1. ordered Sn<sub>0.1</sub>Si<sub>0.4</sub>Ge<sub>0.5</sub> in Cm, uniaxially strained by +0.8% along [001]: DFT-HSE06 calculated minimum vertical band gap 1.202 eV
2. GaAs (gallium arsenide), [110] axis strained by +1.6%, remaining dimensions unchanged: r²SCAN0 calculated minimum vertical band gap 1.720 eV [observed: unstrained GaAs (zincblende, F-43m): band gap = 1.4 eV]
3. BaF<sub>2</sub> (barium fluoride) in Fm-3m, with the lattice vectors of SrF<sub>2</sub>: B3LYP calculated minimum vertical band gap 9.836 eV [observed: unstrained BaF2 (fluorite, Fm-3m): smallest direct gap = 11.0 eV (single crystal, Γ15-Γ1 interband transition, above exciton peak, reflection spectra)]
4. cubic silver oxide in Pn-3m, uniaxially strained by -0.75% along [110]: HSE03 calculated minimum vertical band gap 0.971 eV [observed: unstrained Ag2O (Pn-3m): band gap = 1.4 eV]
5. PbHgS<sub>2</sub> in P3m1: DFT-HSE06 calculated minimum vertical band gap 1.667 eV
6. ordered Ca<sub>0.5</sub>Sr<sub>0.5</sub>O<sub>2</sub> in I422: PBEsol+D3 calculated minimum vertical band gap 2.926 eV
7. Ta<sub>2</sub>O<sub>5</sub> (tantalum pentoxide) in Cmmm, uniaxially strained by +3% along [100]: RPBE calculated minimum vertical band gap 2.665 eV [observed: unstrained Ta2O5 (Amm2): band gap = 4.0 eV (powder, diffuse reflectance)]
8. Li2FeO3 in Cmc21, +2% biaxial strain in the (100) plane, other dimensions held: PBEsol0 calculated minimum vertical band gap 3.075 eV, max. atomic spin moment m<sub>s</sub> 3.323 μ_B
9. Hf3TiO8 in Amm2: PBE0 calculated minimum vertical band gap 5.266 eV
10. YAlO3 in R-3c, +0.5% biaxial strain in the (0001) plane: PBE0@PBE calculated minimum vertical band gap 7.777 eV
11. Cs<sub>2</sub>CdSe<sub>2</sub>O<sub>6</sub> in R-3m, (10-10) biaxial strain, ε = +1.5%: HSE06@PBE calculated minimum vertical band gap 5.756 eV
12. orthorhombic H2HgSnO4 in No. 26, biaxially strained by +2% in the (001) plane: HSE06@PBE calculated minimum vertical band gap 1.680 eV
13. AlTaO<sub>4</sub> (aluminum tantalate) in Cmmm, +2% (100) biaxial strain, out-of-plane dimension fixed: HSE06@PBE calculated minimum vertical band gap 3.857 eV
14. InP (indium phosphide), (001) biaxial strain, ε = +2%: DFT (LDA) calculated minimum vertical band gap 0.283 eV [observed: unstrained InP (sphalerite, F-43m): band gap = 1.35 eV (at Γ)]
15. HfPbGeSiO<sub>8</sub> in P2: HSEsol calculated minimum vertical band gap 3.134 eV
16. Mg2Zn2Se3Te in Pm: DFT-PBEsol calculated minimum vertical band gap 1.375 eV
17. GeSi<sub>2</sub> in C2/m, uniaxially strained by +3% along [100]: GW (G0W0 from PBE) calculated minimum vertical band gap 0.738 eV
18. copper(I) bromide-IV: DFT (LDA) calculated minimum vertical band gap 0.826 eV [observed: CuBr (zincblende, F-43m): band gap = 2.98 eV]
19. CuAu-ordered AlGaAs2 in P-4m2, +3% biaxial strain in the (110) plane: DFT-HSE06 calculated minimum vertical band gap 1.278 eV
20. Sr<sub>2</sub>TiN<sub>2</sub>Br<sub>2</sub> in I4/mmm: WC calculated minimum vertical band gap 0.436 eV
21. MoSeTe, free-standing 2D crystal: DFT-HSE06 calculated minimum vertical band gap 1.755 eV
22. WMoS2Se2, sheet, +1.6% uniaxial strain along a shortest lattice vector: DFT-HSE06 calculated minimum vertical band gap 1.945 eV
23. LuAgPF in R3m, 8 GPa: PBE+D3(BJ) calculated minimum vertical band gap 0.766 eV
24. LuScGa<sub>6</sub>N<sub>8</sub> in C2/m: DFT-r2SCAN calculated minimum vertical band gap 0.417 eV